First-principles data

| Crystal | Symmetry | Case | Functional | Electron affinity [eV] | measured |
|---|---|---|---|---|---|
| Na$_{3}$PN$_{2}$O$_{6}$ | Imm2 | (010) facet, 15.7 Å thick | PBEsol | 2.9 | - |
| GaN | - | (110) film, about 10 Å thick, with Sc for the outermost Ga | PBEsol | 2.0 | - |
| InSe | R3m | freestanding sheet, 1-layer | LDA | 4.7 | InSe (layered, R3m): electron affinity = 4.45 eV (few layers) |
| GaAl$_{2}$PAs$_{2}$ | P3m1 | (11-20) facet, 4.0 Å thick | PBEsol | 3.8 | - |
| ordered SnS$_{0.5}$Se$_{0.5}$ | R-3m | (11-20) facet, 8.3 Å thick | optB86b-vdW | 3.9 | - |
| ordered Ga$_{0.8}$Al$_{0.2}$As | Cm | (11-20) facet, 8.1 Å thick | LDA | 4.3 | - |
| ZnSe | - | (110) facet, 8.0 Å thick | LDA | 4.1 | electron affinity = 4.12 eV ((110) face, photoemission ionisation energy minus band gap) |
| AlN | - | (10-10) facet, 16.2 Å thick | SCAN | 2.7 | AlN (wurtzite, P63mc): electron affinity = 1.9 eV (298 K) |
| CuPt-ordered Ga$_{0.5}$Al$_{0.5}$As | - | (11-20) facet, 16.1 Å thick | MS2 | 4.2 | - |
| CaMgTe$_{2}$ | P3m1 | (11-20) facet, 9.5 Å thick | AM05 | 2.8 | - |
| niningerite (MgS) | - | (110) facet, 11.0 Å thick | r2SCAN+D3(BJ) | 3.0 | - |
| InAs | - | thin film exposing the (110) face, ca. 9 Å thick | PBEsol | 4.1 | - |
| ZnO | F-43m | (110) surface, 8.1 Å film | HSE06@PBE | 4.6 | ZnO (phase not stated): electron affinity = 4.1 eV (from conduction band level relative to vacuum) |
| InCu$_{3}$O$_{2}$ | R-3m | (0001) facet, 9.7 Å thick | r²SCAN | 4.4 | - |
| ZnSiN$_{2}$ | R3m | (11-20) facet, 9.3 Å thick | PBEsol+D3(BJ) | 4.2 | - |
| 1T-SnSe$_{2}$ | P-3m1 | freestanding sheet, 1-layer | PBE+D3(BJ) | 5.2 | SnSe2 (P-3m1): electron affinity = 5.18 eV (n-type) |